Computed values

ScAlN₂ (space group P3m1) (-1.5% biaxial strain in the (0001) plane) was studied in PET-OMat-S (machine-learned potential), where its volume equals 12 Å³/atom.

In the lab, Nb3Pb (Pm-3n) shows a volume of 18.96 Å³/atom (diffraction). Within r²SCAN, A15 Nb₃Pb (space group Pm3̄n) is found to have a volume of 19 Å³/atom.

Ti₂CAl MAX phase (space group P6₃/mmc) was studied in GGA-PBEsol, where its volume equals 14 Å³/atom.

NbP (niobium phosphide) (space group I4₁md) (at 3 GPa) was studied in GGA-PBEsol, where its volume equals 15 Å³/atom.

Measurements on GeS (Pnma) find a volume of 20.54 Å³/atom (diffraction). GeS (space group P-6m2) was studied in GGA-PBEsol, where its volume equals 19 Å³/atom.

TiPtSi (space group Pnma) was studied in GGA-PBEsol, where its volume equals 15 Å³/atom.

Experimentally, AlF3 (R-3c) has a volume of 10.90 Å³/atom (diffraction). α-AlF3 (space group R-3c) was studied in LDA, where its volume equals 10 Å³/atom.

TiAl (titanium aluminide) (space group P6̄m2) (1 + 1 superlattice) was studied in PET-OMat-S (machine-learned potential), where its volume equals 17 Å³/atom.